{"formula": "Cu2Sb2Sr", "sg": "No. 129", "case": "(001)-plane biaxial strain: +1%", "xc": "PET-OMAD-S (machine-learned potential)", "volume [Å³/atom]": 22.0}
{"formula": "RuCoSnAl", "sg": "P4mm", "xc": "GGA-PBE", "volume [Å³/atom]": 14.4}
{"formula": "GeSi5", "sg": "No. 156", "xc": "GFN1-xTB (tight binding)", "volume [Å³/atom]": 22.3}
{"formula": "O2Ti", "sg": "No. 227", "xc": "GGA-PBEsol", "shear modulus (Hill average) [GPa]": 76.10, "Young's modulus (Hill average) [GPa]": 186.3, "elastic constant C11 [GPa]": 181.1, "elastic constant C12 [GPa]": 78.12, "elastic constant C44 [GPa]": 98.92, "experiment": "O2Ti (rutile, P42/mnm): shear modulus = 112.4 GPa (ultrasonic); O2Ti (tetragonal): Young's modulus = 287 GPa (polycrystal, 293 K)"}
{"formula": "AlGaMgSe4", "sg": "No. 82", "xc": "DFT-LDA", "mean electron effective mass [m_e]": 0.18}
{"formula": "NbP", "sg": "No. 225", "xc": "r²SCAN", "remark": "doubtful: it includes the strain energy of another functional's geometry", "energy relative to the I41md structure [meV/atom]": 411.1}
{"formula": "AsBa4Bi", "sg": "No. 63", "case": "(100)-plane biaxial strain: +1.5%", "xc": "PET-OMAD-S (machine-learned potential)", "volume [Å³/atom]": 40.6}
{"formula": "GeHf2O8Ti", "sg": "No. 111", "case": "fixed Hf2ZrTiO8 cell", "xc": "GGA-PBE", "calculated smallest direct gap [eV]": 2.423}
{"formula": "CuF2", "sg": "Pbca", "xc": "HSEsol", "calculated band gap [eV]": 4.75}
{"formula": "CoNiSi4", "sg": "P4/mmm", "case": "-3.6% biaxial strain in the (001) plane, other dimensions held", "xc": "GGA-PBE", "density of states within about 0.2 eV of the Fermi level [states/eV per atom]": 0.166, "energy relative to the unstrained cell [meV/atom]": 43.81, "mean in-plane stress, positive in tension [GPa]": -16.27}
{"formula": "Sr2AlTaO6", "sg": "P4/mmm", "case": "+1.5% biaxial strain in the (110) plane", "xc": "GGA-PBEsol", "calculated band gap [eV]": 1.07}
{"formula": "SeSn4Te3", "sg": "No. 166", "xc": "LAK", "remark": "doubtful: it includes the strain energy of another functional's geometry", "formation energy [eV/atom]": -0.10}
{"formula": "Cd3PSb", "sg": "P3m1", "case": "at 2 GPa", "xc": "MACE-MPA-0 (machine-learned potential)", "volume [Å³/atom]": 24.0}
{"formula": "LiNa3S4Zn2", "sg": "No. 44", "xc": "GGA-PBEsol", "lattice constant a [Å]": 3.880, "lattice constant b [Å]": 8.443, "lattice constant c [Å]": 11.86, "density [g/cm³]": 2.863, "mean distance to the nearest neighbour [Å]": 2.465, "shortest distance from Na to its first shell of neighbours [Å]": 2.517}
{"formula": "Mn6ScSn6", "sg": "No. 191", "case": "magnetic moments reversed on every other (0001) plane", "xc": "r²SCAN", "remark": "doubtful: it includes the strain energy of another functional's geometry", "energy relative to the ferromagnetic start [meV per Mn atom]": 14.49}
{"formula": "Al2GdO6Yb", "sg": "No. 164", "xc": "MACE-MPA-0 (machine-learned potential)", "remark": "without LO-TO splitting", "highest zone-center phonon frequency [cm-1]": 700}
{"formula": "LiO3Ta", "sg": "No. 167", "xc": "MACE-MPA-0 (machine-learned potential)", "lowest optical phonon at the zone centre (negative if imaginary) [cm⁻¹]": -171.3}
{"formula": "antiperovskite ClNa3O", "case": "(001)-plane biaxial strain: +2%", "xc": "DFT-LDA", "remark": "without LO-TO splitting", "highest zone-center phonon frequency [cm-1]": 467}
{"formula": "Al2BGaN4", "sg": "No. 156", "xc": "GGA-PBEsol", "formation energy [eV/atom]": -0.98}
{"formula": "Al8TaTi3", "sg": "No. 44", "xc": "r²SCAN", "density of states within about 0.4 eV of the Fermi level [states/eV per atom]": 0.432}
{"formula": "AgAlCo", "sg": "No. 107", "xc": "GGA-PBE", "lowest optical phonon at the zone centre (negative if imaginary) [cm⁻¹]": 131.9}
{"formula": "GeMn2SiSr2", "sg": "No. 25", "xc": "GGA-PBEsol", "density of states within about 0.2 eV of the Fermi level [states/eV per atom]": 0.776, "spin polarisation near the Fermi level [%]": -8.95, "largest spin moment on one atom [μB]": 3.550}
{"formula": "O4PaY", "sg": "No. 141", "case": "(001)-plane biaxial strain: +4.5%", "xc": "GGA-PBEsol", "static dielectric constant": 31.0}
{"formula": "OTe2Y2", "sg": "No. 187", "case": "+2% axial strain along [0001] at fixed cross-section", "xc": "HSE", "calculated band gap [eV]": 1.13}
{"formula": "GeO4Zr", "sg": "No. 11", "xc": "rigid-ion Morse (force field)", "remark": "doubtful: it relaxed to a cell whose proportions differ from the given one's by over 8%; without LO-TO splitting", "highest zone-center phonon frequency [cm-1]": 981, "experiment": "GeO4Zr (I41/a): highest zone-centre phonon = 802 cm⁻¹ (powder, Raman spectroscopy)"}
{"formula": "δ-AuSn", "sg": "P63/mmc", "case": "+3% shear strain between [0001] and [11-20]", "xc": "GGA-PBE", "remark": "doubtful: the differences between the cells may be largely numerical noise or rounding; without LO-TO splitting", "highest zone-center phonon frequency [cm-1]": 152}
{"formula": "N2OZr2", "sg": "No. 12", "xc": "GGA-PBE", "energy relative to the P21/m structure [meV/atom]": -29.66}
{"formula": "Y5InN6", "sg": "C2/m", "xc": "PET-OMat-S (machine-learned potential)", "lowest optical phonon at the zone centre (negative if imaginary) [cm⁻¹]": 85.10}
{"formula": "AlGe2TaO6", "sg": "Fm-3m", "xc": "DFT-LDA", "hole mass (harmonic mean over directions) [m_e]": 0.408}
{"formula": "AlInN2", "sg": "No. 129", "xc": "HSE", "calculated band gap [eV]": 2.53, "experiment": "Al0.5In0.5N (alloy, wurtzite, P63mc): optical gap = 2.56 eV (film, sputtered on sapphire, degenerate n-type 10^20-10^21 cm-3, Burstein-Moss shifted)"}
{"formula": "C4Mo3Ti", "sg": "No. 12", "case": "(001)-plane biaxial strain: -1%", "xc": "GGA-PBEsol", "volume [Å³/atom]": 9.9}
{"formula": "FeCoNi2B4", "sg": "Pm", "case": "-3.6% uniaxial strain along [100]", "xc": "RPBE", "density of states within about 0.2 eV of the Fermi level [states/eV per atom]": 0.401}